Computed values

| Crystal | Case | Method | CBM depth below vacuum [eV] | experimental value |
|---|---|---|---|---|
| NaCl-type tin selenide (001) surface | thickness t = 15.0 Å | HSE | 3.75 | SnSe (orthorhombic (GeS-type, Pnma)): electron affinity 4.03 eV ((100) face, photoemission plus optical absorption) |
| alpha-cristobalite-like carbon dioxide (001) surface | thickness t = 12.7 Å | BLYP | 3.49 | - |